Computed values

PBE predicts that ZnCdTe$_2$ (space group No. 115) ([001] axis strained uniaxially by +1.6%) has a conduction-band effective mass of 0.06 mₑ.
PBE+D3(BJ) gives CdO (space group No. 31) (in the unit cell of SnO) (remark: doubtful) a density of electronic states g(E) within roughly 0.4 eV on either side of the Fermi level of 0.085 states/eV per atom.
SevenNet-0 (machine-learned potential) gives WThB$_4$ (space group No. 65) a formation energy per atom of -0.61 eV atom⁻¹.
revTPSS predicts that Zr$_2$CS MAX phase (space group No. 194) has a density of electronic states g(E) within roughly 0.2 eV on either side of the Fermi level of 0.200 states/eV per atom.
PBE predicts that V$_2$TiHfO$_8$ (space group No. 21) ((010) biaxial strain, ε = -0.5%) has a magnetic moment of 0.17 μB/atom.
PBE predicts that Cd2SnGeO6 (space group R3) has a directionally averaged hole effective mass (harmonic mean) of 2.064 mₑ.
rigid-ion Morse (force field) predicts that Zn$_2$Mg$_5$O$_7$ (space group No. 166) ([11$\bar{2}$0] axis strained uniaxially by +3%) has a strain energy per atom of 6.471 meV per atom and a uniaxial tensile stress (negative in compression) of 7.195 GPa.
TPSS predicts that AgInS2 (space group Pmn21) has a density of electronic states g(E) within roughly 0.4 eV on either side of the Fermi level of 0.067 states/eV per atom.
HSE06@PBE predicts that an ultrathin sheet of MoO$_3$ has an ionization energy of 9.58 eV.
SevenNet-l3i5 (machine-learned potential) predicts that MgZnSn2O6 (space group R3) has a G$_{VRH}$ of 56.55 GPa, a VRH-averaged elastic modulus E of 149.7 GPa, an elastic stiffness coefficient c$_{11}$ of 264.8 GPa, an elastic stiffness coefficient c$_{12}$ of 122.9 GPa, an elastic stiffness coefficient c$_{13}$ of 79.20 GPa and an elastic stiffness coefficient c$_{33}$ of 202.6 GPa.
PBEsol gives BiLiSe$_2$ (space group No. 160) a theoretical density of 5.259 g/cm3, an average nearest-neighbor distance of 2.598 Å, an a-axis lattice constant of 4.795 Å, a c-axis lattice parameter of 17.79 Å and an avg. NN distance at the Li site (4 neighbors) of 2.730 Å.
PBEsol predicts that CuAu-ordered Ga$_2$AsSb (space group No. 115) ((001) biaxial strain, ε = +2%) has a lowest Γ-point phonon frequency excluding acoustic modes (imaginary reported as negative) of 59.85 1/cm.
PBE+D3(BJ) predicts that MgCaAsI (space group No. 25) ((001) biaxial strain, ε = +3%) has an atomic volume of 36.4 Å^3/atom.
PBE predicts that TaNbRu5Co (space group Immm) (-3% uniaxial strain along [100]) has a longest Ta–neighbour distance in the first coordination sphere of 2.735 Å and an avg. transverse strain ε$_T$ of 0.921 %.
PBEsol gives Sn$_2$In$_3$Pt$_3$ (space group No. 6) a theoretical density of 11.82 g/cm3, an average nearest-neighbor distance of 2.708 Å, an a-axis lattice constant of 6.222 Å, a b-axis length of 3.855 Å, a c-axis lattice parameter of 6.851 Å and a lattice angle β of the conventional cell of 93.93 °.
r2SCAN predicts that GaAl5N6 (space group Cm) (remark: doubtful: it includes the strain energy of another functional's geometry) has a formation energy per atom of -1.44 eV atom⁻¹.
WC predicts that NaK$_2$Cl$_3$ (space group No. 164) ((0001) biaxial strain, ε = -2.4%) has a theoretical lowest direct bandgap of 4.949 eV.
PBEsol predicts that TaCrSe$_2$Te$_2$ (space group No. 187) (remark: not the ground state) has a density of electronic states g(E) within roughly 0.2 eV on either side of the Fermi level of 0.758 states/eV per atom, a DOS spin polarization near E$_F$ of 38.29 % and a max. atomic spin moment m$_s$ of 2.120 Bohr magnetons.
PBEsol gives NbScSi$_2$ (space group No. 31) ((010) biaxial strain, ε = -1.2%) an atomic volume of 15.9 Å^3/atom.
LAK predicts that CoFeVGe (space group No. 216) ([111] axis strained uniaxially by -2.25%) (remark: doubtful) has a magnetic moment of 0.50 μB/atom. In the lab, unstrained CoFeVGe (alloy, Im-3m) shows a saturation moment per atom of 0.4481 μB (100 K, magnetization isotherm to 3 T).
revPBE gives hcp In (space group No. 194) a theoretical E$_g$ of 0.00 eV. In experiments on In (I4/mmm), the band gap is 0 eV (a metal, no gap).
Stillinger-Weber (force field) gives Zn$_3$Cd$_2$SeTe$_4$ (space group No. 160) (pressure: 1 GPa) an atomic volume of 28.7 Å^3/atom.
LDA predicts that filled skutterudite Fe$_4$LaP$_{12}$ has a theoretical E$_g$ of 0.00 eV. Measurements on Fe4LaP12 (Im-3) find a band gap of 0 eV (a metal, no gap).
PBE gives RuVSi (space group No. 216) an elastic stiffness coefficient c$_{44}$ of 43.24 GPa, a Voigt-Reuss-Hill Poisson ratio ν$_{VRH}$ of 0.409, a speed of sound (longitudinal, polycrystalline) of 5.989 km/s, a transverse acoustic velocity v$_T$ in polycrystalline form of 2.346 km/s and a Debye temperature from elastic wave velocities of 316.9 K.
PW91 predicts that Ti2SiGe (space group Pmma) (+4.5% biaxial strain in the (100) plane) has an atomic volume of 18.5 Å^3/atom.
PBE gives CoNiSnSi (space group P4mm) (-1% biaxial strain in the (001) plane) a ⟨v$_F$⟩ of 3.199 10⁵ m/s.
r2SCAN predicts that InAl$_2$YN$_4$ (space group No. 10) has a Debye temperature from elastic wave velocities of 686.0 K.
PET-OMAD-S (machine-learned potential) gives Co$_6$MgP$_4$ (space group No. 187) ([0001] axis strained uniaxially by -1%) an atomic volume of 11.0 Å^3/atom. When unstrained Co6MgP4 (P-6m2) is measured, the volume is 11.62 Å³/atom (diffraction).
r2SCAN gives Pb2ZrTiO6 (space group P4mm) a theoretical E$_g$ of 2.07 eV.
PBEsol gives MgSiO$_3$ (space group No. 161) ([0001] axis strained uniaxially by -3%) a strain energy per atom of 7.438 meV per atom and a uniaxial tensile stress (negative in compression) of -9.413 GPa.
r2SCAN predicts that HfNb3O8 (space group Immm) has an atomic volume of 12.0 Å^3/atom.
HSE06@PBE predicts that HfGe$_2$SiO$_8$ (space group No. 143) ((0001) biaxial strain, ε = -1.2%) has a theoretical lowest direct bandgap of 5.505 eV.